YBiTe [P4/nmm]
functional: rVV10
calculated energy band gap: 0.0 eV

Au7 V1 [I4/mmm], on the lattice of VPd7
functional: WC
calculated energy band gap: 0.0 eV

ZnTe [P6422]
functional: HSE06
calculated energy band gap: 1.3 eV
measured: ZnTe (cubic, F-43m): band gap = 2.25 eV (300 K)

Ga1 Ni1 W6 [Pm-3], +3.6% biaxial strain in the (110) plane
functional: LAK
calculated energy band gap: 0.0 eV

C1 Cr1 Ga1 V1 [P-3m1]
functional: OFR2
calculated energy band gap: 0.0 eV

CuPd3Au2Sn8 [Pm]
functional: OFR2
calculated energy band gap: 0.0 eV

As2 Ba1 Zr1 [P63/mmc]
functional: r²SCAN
calculated energy band gap: 0.0 eV

In1 Ni1 Zn2 [P63/mmc]
functional: PBEsol+DMFT
calculated energy band gap: 0.0 eV

Cu1 Ge2 La2 Pd1 [P-6m2], on the lattice of La2NiCuGe2
functional: PBEsol
calculated energy band gap: 0.0 eV

C3 Ti1 Zr3 [R3m], on the lattice of TiNb3C3
functional: PBEsol
calculated energy band gap: 0.0 eV

Br1 I1 Sn1 [Pnma], +1.5% biaxial strain in the (001) plane
functional: GW (G₀W₀@HSE06)
calculated energy band gap: 3.6 eV

Ba1 Pb2 Se1 Te2 [Immm]
functional: HSE06
calculated energy band gap: 1.7 eV

ZnCdSe4 [P21/c], +6.75% shear strain between [001] and [010]
functional: TASK
calculated energy band gap: 1.4 eV

Fe1 Ir3 [Pm-3m], +1.5% biaxial strain in the (111) plane
functional: r²SCAN
calculated energy band gap: 0.0 eV

Hf1 O6 Pt1 Sr2 [C2/m]
functional: PBEsol
calculated energy band gap: 1.7 eV

C6H14Te5 [C2], at 3 GPa
functional: GLLB-SC
calculated energy band gap: 3.2 eV

Mg1 Pt6 Ta1 [P4/mmm]
functional: HSE06
calculated energy band gap: 0.0 eV

NiCo6Ag [P4/mmm], at 6 GPa
functional: HSE06
remark: doubtful: the cell isn't fully relaxed
calculated energy band gap: 0.0 eV

Al2 Cr1 Ir2 Ni1 Ti2 [P-4m2], on the lattice of Ti2CrIr2NiGa2
functional: r²SCAN
remark: doubtful
calculated energy band gap: 0.0 eV

tetragonal Zn3P2
functional: rMS-RPBEl
calculated energy band gap: 0.5 eV
measured: band gap = 1.5 eV

C18H10Cl2O2S2 [P-1], -0.75% uniaxial strain along [100]
functional: HSE06+D3
calculated energy band gap: 2.1 eV
measured: unstrained C18H10Cl2O2S2 (P-1): optical gap = 2.08 eV (295 K, optical spectroscopy)

wolframite-type ScNbO4
functional: GW (G₀W₀@r2SCAN)
calculated energy band gap: 5.3 eV
measured: optical gap = 4.8 eV (from a fit with excitons, not a Tauc plot, at room temperature, by diffuse reflectance, on a powder)

Ta4Rh [I4/m], +1.5% biaxial strain in the (001) plane
functional: PBEsol
calculated energy band gap: 0.0 eV

O6 Ru1 Sr2 Ti1 [P4/mmm], P4/mmm order with 67% unlike pairs
functional: HSE06
calculated energy band gap: 0.0 eV